FeSi [Pm-3m] by PBEsol → bulk modulus 261 GPa [observed: bulk modulus 225 GPa (powder, experimental equation of state to 67 GPa)]
Ge3 La2 Th2 [I2₁3, cubic] by r2SCAN → bulk modulus 70 GPa